Computed values

Calculations on cubic ReO3 (Pm-3m) (-1.5% uniaxial strain along [110]) with DFT-PBEsol (remark: without LO-TO splitting) yield a maximum zone-center phonon frequency (no LO-TO splitting) of 740 cm⁻¹.
When unstrained Ti2N (P42/mnm) is measured, the volume is 12.37 Å³/atom (diffraction). With DFT (LDA), we obtain for anti-rutile Ti2N (+0.8% uniaxial strain along [110]) a V/N of 12 A^3/atom.
Calculations on CaMg2C3N6 (C2/m, #12) with PET-OMAD-S (machine-learned potential) yield a V/N of 12 A^3/atom.
With HSE06@PBE, we obtain for matlockite-type BaFCl (at 6 GPa) a calculated band-gap energy of 6.6 eV.